Simulation summary

| Crystal | Space group | System | Theory | Result | experiment |
|---|---|---|---|---|---|
| TaWSi4 | Cmmm | (010) surface, 8.0 Å film | r2SCAN | work function 4.3 eV | - |
| RuRhAgAl | F4̄3m, no. 216 | (110) slab, 4.4 Å thick film | r2SCAN | density of states within about 0.2 eV of the Fermi level 1.673 states/eV per atom | - |
| In₃SbS₄ | I4̄3m, no. 217 | - | PBE | hole mass (harmonic mean over directions) 0.509 m_e | - |
| tetragonal Be₁₂Ti | - | V_Be× defect (14-fold site), 52-atom simulation cell | LAK | density of states within about 0.4 eV of the Fermi level 0.206 states/eV per atom | - |
| Hf₃Fe₃PbGe₂ | P6̄2m, no. 189 | - | PBEsol | density 12.31 g/cm³; mean distance to the nearest neighbour 2.535 Å; lattice constant a 6.406 Å; lattice constant c 4.004 Å; mean distance from Ge to its 9 nearest neighbours 2.633 Å; mean distance from Pb to its 9 nearest neighbours 2.711 Å | - |
| LiBiCl4 | C2/m | sheet, 1 layer | PBE+D3(BJ) | formation energy -1.3 eV per atom | - |
| rock salt caesium iodide | - | - | SevenNet-0+D3(BJ) (machine-learned potential) | volume 57 Å³ per atom | CsI (Pm-3m): volume 47.62 Å³/atom (diffraction) |
| ordered Ta₀.₅Nb₀.₅C | C2/m, no. 12 | (100) slab, 22.4 Å thick film | PBE | mean distance to the nearest neighbour 2.192 Å; distance between the film's outermost nuclei 20.26 Å; shortest distance between two atoms 2.073 Å | - |